Simulation summary

Calculations on magnesite (MgCO3) [R-3c] with r2SCAN yield a formation energy of -2.22 eV per atom. In experiments on it, the formation enthalpy is -1095.8 kJ/mol, or -2.2714 eV/atom (298 K).
With r2SCAN+U, we obtain for Ni₂P₂O₇ [Fdd2, orthorhombic] a volume of 10.7 Å³ per atom. As measured, Ni2P2O7 (P21/c) has a volume of 10.68 Å³/atom (diffraction).